Simulation summary

| Compound | Symmetry | Case | expt. | Theory | Remark | Cell volume per atom [Å3/atom] |
|---|---|---|---|---|---|---|
| NaCrSnO4 | Imma, No. 74 | - | - | PBE+U | - | 12.8 |
| Hf2Se3Te | P3m1, No. 156 | - | - | r2SCAN+D3(BJ) | - | 26.5 |
| AlBAsSb | R3m, No. 160 | under 1 GPa pressure | - | RPBE | - | 20.1 |
| CaBaHf2O6 | Amm2, No. 38 | - | - | SevenNet-l3i5 (machine-learned potential) | - | 14.3 |
| AgZr2 | I4/mmm, No. 139 | - | volume 21.08 Å³/atom (diffraction) | EAM (force field) | doubtful: it relaxed to a cell whose proportions differ from the given one's by over 8% | 21.4 |
| Nb2CN | P3m1, No. 156 | - | - | DFT-r2SCAN | - | 13.9 |
| Ga5P4As | R3m, No. 160 | uniaxially strained by -1.6% along [1-100] | - | SevenNet-l3i5 (machine-learned potential) | - | 21.2 |
| MgCdGa4O8 | F-43m, No. 216 | - | - | GFN1-xTB (tight binding) | - | 11.6 |
| In4Se3S | R3m, No. 160 | - | - | SevenNet-l3i5+D3(BJ) (machine-learned potential) | - | 28.9 |
| S | Pm-3m, No. 221 | - | S (Fddd): volume 26.15 Å³/atom (293 K, diffraction) | vdW-DF-cx | - | 17.1 |
| α-MgCl2 | - | +2.4% biaxial strain parallel to (0001) | unstrained MgCl2 (R-3m): volume 21.88 Å³/atom (diffraction) | PBE+D2 | - | 23.5 |
| SnSiGe2 | Cm | -3% biaxial strain in the (100) plane | - | GFN1-xTB (tight binding) | - | 24.6 |
| Co9Ag2Cu | Pm, No. 6 | - | - | PET-OMat-S (machine-learned potential) | - | 12.1 |
| CrMoC2 | R-3m, No. 166 | +1% biaxial strain parallel to (0001) | - | DFT-PBE | - | 9.7 |
| NaSnSb | P4/nmm, No. 129 | - | - | DFT-PBEsol | - | 32.4 |
| Zn3Sb2 | Pn-3m, No. 224 | under 4.5 GPa pressure | - | DFT-r2SCAN | - | 23.1 |